Simulation summary

At the DFT-r2SCAN level, CaSrSi [F-43m] shows a lowest ω_opt(Γ) (< 0 if imaginary) of 157.5 cm^-1, a directionally averaged lattice thermal conductivity κL at 300 K of 5.818 W/(m·K) and a Tr(κL)/3 at 300 K with zero isotopic mass variance of 5.859 W/(m·K).
At the DFT-PBEsol level, NbPt [Pmma] shows a lowest ω_opt(Γ) (< 0 if imaginary) of 90.95 cm^-1.
At the DFT-r2SCAN level, chalcopyrite zinc tin diphosphide [I-42d, No. 122] shows a lowest ω_opt(Γ) (< 0 if imaginary) of 86.20 cm^-1, a directionally averaged lattice thermal conductivity κL at 300 K of 37.96 W/(m·K), a basal-plane (⊥ c) lattice thermal conductivity at T = 300 K of 37.43 W/(m·K), a lattice contribution to the c-axis thermal conductivity at 300 K of 39.01 W/(m·K) and a Tr(κL)/3 at 300 K with zero isotopic mass variance of 43.49 W/(m·K). Measurements on ZnSnP2 (I-42d) find a thermal conductivity of 4.2 W/(m K) (polycrystal, 300 K, flash thermal diffusivity).
At the DFT-PBEsol level, CsRb3TeHI [Imm2] shows a lowest ω_opt(Γ) (< 0 if imaginary) of 30.88 cm^-1, a mean high-frequency relative permittivity of 3.574 and a mean long-wavelength refractive index of 1.891.